Computed values

| Crystal | Symmetry | System | Theory | Volume [Å³ per atom] | lab value |
|---|---|---|---|---|---|
| Bi3 In1 S6 | R3m, No. 160 | - | r²SCAN+rVV10 | 25.2 | - |
| C1 Sc4 Sn2 | I4/mmm, No. 139 | - | r2SCAN | 21.2 | - |
| HgBiAs | R3m | no spin | r²SCAN+rVV10 | 29.4 | - |
| CO$_{2}$-I | - | - | rev-vdW-DF2 | 14.7 | volume = 14.82 Å³/atom (150 K, diffraction) |
| Na2Ni3O5 | P-1 | - | r²SCAN+U | 9.6 | - |
| CdIn2SnAs4 | I-42m | - | r²SCAN+rVV10 | 28.1 | - |
| Pt3Cd2 | P4/m | - | r2SCAN | 16.6 | - |
| O16 Ru1 Zn7 | R$\bar{3}$, No. 148 | - | r2SCAN | 9.6 | - |
| Ta3Nb2Ru | C2/m | - | r2SCAN | 17.2 | - |
| Ir1 Sr3 | Cmcm, No. 63 | - | optB86b-vdW | 34.9 | - |
| K1 N5 Ti4 | R$\bar{3}$m, No. 166 | - | r2SCAN | 10.8 | - |
| Ga2 In6 O8 Pt1 | Fm$\bar{3}$m, No. 225 | - | r2SCAN | 14.9 | - |
| Co13 Fe2 | C2/m, No. 12 | - | r2SCAN | 11.1 | - |
| La2 Ni2 Zn1 | Immm, No. 71 | - | r2SCAN | 20.3 | - |
| Al2 B1 Gd1 Os2 | P4/mmm, No. 123 | - | r2SCAN | 16.1 | - |
| Hg1 Mo1 Te2 | R3m, No. 160 | - | r2SCAN | 29.2 | - |
| fluorite-type PtAl2 | Fm-3m | - | r2SCAN | 17.1 | volume = 17.20 Å³/atom (diffraction) |
| ordered CaZr$_{0.25}$Ti$_{0.75}$SiO$_{5}$ | P$\bar{1}$, No. 2 | - | r2SCAN | 11.8 | - |
| Co17Ni12 | I-43m | - | r2SCAN | 10.8 | - |
| Cd1 Cl2 | R$\bar{3}$m, No. 166 | NSP calculation | r²SCAN+rVV10 | 24.7 | Cd1 Cl2 (R-3m): volume = 24.94 Å³/atom (diffraction) |
| Be1 Se4 Zn3 | P$\bar{4}$3m, No. 215 | - | r²SCAN+rVV10 | 21.0 | - |
| Mo2 Sc3 Si3 | P6$_{3}$/mcm, No. 193 | - | r2SCAN | 16.8 | - |
| Ag2CrF8 | P-1 | - | r2SCAN | 12.7 | - |
| Cu1 P3 Si2 | Cc, No. 9 | - | r²SCAN+rVV10 | 17.7 | - |
| ErRh6Ge4 | P-6m2 | - | r2SCAN | 15.3 | - |
| Bi3 In5 Se12 | Ia$\bar{3}$d, No. 230 | - | r²SCAN+rVV10 | 27.9 | - |
| Mo1 N1 | P6$_{3}$/mmc, No. 194 | - | r2SCAN | 10.0 | Mo1 N1 (P63mc): volume = 10.01 Å³/atom (diffraction) |
| olivine Mg$_{2}$SiO$_{4}$ | - | - | PBEsol | 10.4 | volume = 10.31 Å³/atom (77 K, diffraction) |
| Ca12 O32 Tc1 V7 | P1, No. 1 | - | r2SCAN | 12.8 | - |
| Al1 C1 N1 Si1 | P3m1, No. 156 | - | HSE06 | 10.6 | - |
| Ga2 Pd1 Tm1 | Cmcm, No. 63 | - | r2SCAN | 17.8 | volume = 17.85 Å³/atom (diffraction) |
| Bi4 O7 | P$\bar{1}$, No. 2 | - | r2SCAN | 15.6 | volume = 15.47 Å³/atom (diffraction) |